* TiW2Mn(110) surface (space group F-43m), thickness t = 6.5 Å: optB86b-vdW net magnetic moment 0.3 μB per atom
* Ba2V2O7 (space group C2/m): PET-OMAD-S (machine-learned potential) (remark: without LO-TO splitting) highest zone-center phonon frequency 880 cm⁻¹
* Hf2TaGe6(001) surface (space group C222), thickness t = 6.9 Å: r2SCAN (remark: doubtful) density of states within about 0.2 eV of the Fermi level 0.589 states/eV per atom
* CaMgYZn, slab cut parallel to the (110) plane, ≈10-Å-thick layer: PBEsol lattice constant a 5.068 Å, lattice constant b 7.936 Å, mean distance to the nearest neighbour 3.024 Å, height between the outermost atoms 8.002 Å
* SrIr2In2(100) surface (space group P4/nmm), thickness t = 6.7 Å: HSE06 theoretical band gap 0.0 eV
* YRuIn3 (space group Pm-3m), neutral Ru-on-In antisite (14-fold site), 30-atom cell: r²SCAN+SOC density of states within about 0.4 eV of the Fermi level 0.588 states/eV per atom
* Mg3PtPd2 (space group P4/mmm), Li-for-Pd substitution (Li_Pd), 25% Li doping: MVS density of states within about 0.4 eV of the Fermi level 0.345 states/eV per atom
* AgAlTe2 (space group P21/c): PBEsol volume 29 Å³ per atom [observed: AgAlTe2 (I-42d): volume 29.31 Å³/atom (diffraction)]
* VCo3 (space group Pm-3m), As substituting for Co, 1 in 24: PBEsol substitution energy -0.3 eV
* Au5Ag2(001) surface (space group C2/c), thickness t = 14.9 Å: r2SCAN theoretical band gap 0.0 eV
* fluorite-type PtSn2(311) surface, thickness t = 7.8 Å: PBEsol surface energy 0.9 J/m²
* Mn6GeSn (space group Pm-3): r2SCAN density of states within about 0.4 eV of the Fermi level 0.567 states/eV per atom, spin polarisation near the Fermi level -57.16 %, largest spin moment on one atom 3.785 μB
* Sr2PtPd3 (space group R-3m), Ga-for-Pt substitution (Ga_Pt), site fraction 1/4: HSE06 substitution energy 0.0 eV
* CdHg3S2TeSe (space group Amm2): HSE06 formation energy -0.3 eV per atom
* Li6S2Se(101) surface (space group I4/mmm), thickness t = 15.8 Å: r2SCAN electron affinity 1.5 eV
* Ca2AlBiO6 (space group P21/c), Sb-for-Bi substitution (Sb_Bi), site fraction 1/4: r2SCAN lattice constant a 5.418 Å, lattice constant b 5.528 Å, lattice constant c 9.405 Å, mean distance from the doped site to its 6 nearest neighbours 1.997 Å, change in volume per atom -1.469 %